Crystal & Symmetry & Case & expt. & Method & Calculated band gap E_g [eV] \\
\hline
Cd3Y4Fe2 & P2/m & spins alternating (010) planes & - & DFT (PBEsol) & 0.00 \\
GaSb & P2/m & on the lattice of GaBi & unstrained GaSb (zincblende, F-43m): band gap 0.75 eV (300 K, direct) & hybrid DFT (HSE06) & 0.00 \\
Ta2NbRe4 & C2/m & - & - & HSE12s & 0.00 \\
Nb2Pt2S7Te & Pm & - & - & TASK & 0.33 \\
Mo2RuCo & P4/mmm & - & - & DFT (r2SCAN) & 0.00 \\
W2FeB2 & P4/mbm & +1.5% uniaxial strain along [001], other dimensions held & - & TPSS & 0.00 \\
β-indium monoselenide & - & - & band gap 1.34 eV (as the energy of the lowest free exciton, at 17 K, by optical absorption, on a single crystal) & HSE06+D3 & 1.27 \\
Pt2Co5Ni3 & P3m1 & - & - & BEEF-vdW & 0.00 \\